First-principles data

| Compound | Space group | System | Theory | Remark | top zone-centre optical mode [cm⁻¹] | measured |
|---|---|---|---|---|---|---|
| WSSe | R3m | +0.75% biaxial strain in the (0001) plane | PBE+D3(BJ) | without LO-TO splitting | 414 | WSSe (P3m1): highest zone-centre phonon = 422 cm⁻¹ (film, 1 layer, 10 K, Raman) |